Simulation summary

Crystal	Symmetry	System	Method	Remark	Workfunction [eV]	expt.
Co-Pd compound CoPd	Pmmm	(110) facet, 4.2 Å slab	DFT (PBEsol)	-	5.15	-
Hf3C2N(001) slab	I4/mmm	13.7 Å slab	DFT (PBEsol)	-	3.28	-
IrWO5 (iridium tungsten oxide)	Amm2	(110) facet, 4.1 Å slab	r2SCAN meta-GGA	-	6.62	-
Ti-Fe compound TiFe	-	(110)-oriented film, thickness ~12 Å, Ru replacing the outermost Fe atoms	AM05	-	4.36	-
4H-NbSe2	-	atomically thin sheet, 4 ML	r2SCAN meta-GGA	doubtful: the result may have an error that comes from the set-up or the analysis	5.70	NbSe2 (P63/mmc): work function 5.9 eV
CsCl-type RuSi	Pm-3m	(110) surface, 4.1 Å film	DFT (PBEsol)	-	4.89	-
HFeSe2(010) slab	Pnnm	8.9 Å slab	DFT-LDA	doubtful	5.13	-
orthorhombic Ag3Sn(100) slab	-	7.3 Å slab	DFT (PBE)	-	4.37	-
WTiO4 (tungsten titanium oxide)	I-4m2	(100) facet, 7.7 Å slab	r2SCAN meta-GGA	-	3.83	-
CuCrS2 (copper chromium sulfide)	R3m	(11-20) facet, 5.2 Å slab	DFT-LDA	-	5.11	-
AgInSe2	P4/nmm	(100) surface, 5.9 Å film	r2SCAN meta-GGA	-	4.87	-
ordered In0.5Ga0.5Te	-	lead incorporated on the gallium sublattice in a sheet, on 1 of 9 sublattice sites	PBEsol+D3	-	4.60	-
AuAlTe2 (gold aluminum telluride)	R3m	(11-20) facet, 6.7 Å slab	DFT (PBEsol)	-	4.81	-
WMoS2Te2	-	vanadium incorporated on the molybdenum sublattice in a sheet, 16.7% V-doped, at an in-plane biaxial strain of +2.4%	DFT (PBEsol)	-	5.12	-
HfTaO4 (hafnium tantalum oxide)	P4/mmm	(101) facet, 8.6 Å slab	PW91	-	3.24	-
Pd2PtCo3O6 (palladium platinum cobalt oxide)	C2/m	(100) facet, 12.7 Å slab	optB88-vdW	-	5.50	-
hcp Fe(0001) slab	-	15.4 Å slab	r2SCAN meta-GGA	doubtful	5.23	Fe (Im-3m): work function 4.67 eV
LiMg2Ga	Fm-3m	(110) surface, 4.6 Å film	DFT (PBEsol)	-	3.31	-
BiSbSeTe2	-	As substituting for Te (site 2 of 4) in a sheet, 1 in 8	DFT (PBE)	doubtful	5.09	-
TiVSi4	F222	(110) surface, 6.1 Å film	DFT (PBE)	-	4.23	-
Pd4Se (palladium selenide)	P-421c	(001) facet, 11.3 Å slab	r²SCAN+rVV10	-	4.78	-
Ru-Ir-Ga-Al compound RuIrGaAl	P4mm	(110) facet, 4.2 Å slab	DFT (PBEsol)	-	4.80	-
TaGe2 (tantalum germanide)	P6222	(0001) facet, 4.5 Å slab	DFT (PBE)	-	4.22	-
Ga2AsBi(11-20) slab	R3m	6.3 Å slab	DFT-LDA	-	4.81	-
Ta2AsP	Imm2	(010) surface, 5.1 Å film	DFT-LDA	-	4.59	-
trigonal Te(10-11) slab	-	14.8 Å slab	DFT (PBE)	-	4.44	Te (P3121): work function 4.65 eV (photoelectric)
L10 NiZn(110) slab	P4/mmm	11.5 Å slab	DFT-LDA	-	4.78	-
Th-Cu compound ThCu2	-	(10-11)-oriented film, thickness ~10 Å, Al replacing the outermost Cu atoms	DFT (PBEsol)	-	3.48	-
Sc2VN3 (scandium vanadium nitride)	P-3m1	(10-10) facet, 5.2 Å slab	RPBE	-	2.39	-
CuAsS	-	(001) film, about 11 Å thick, with Bi for the outermost As	DFT (PBEsol)	-	4.30	-
Pt-Bi compound PtBi2	I4/mmm	(100) facet, 8.5 Å slab	DFT (PBEsol)	-	4.43	-
Na2LiSn	P63/mmc	(10-10) surface, 13.0 Å film	DFT-LDA	-	3.15	-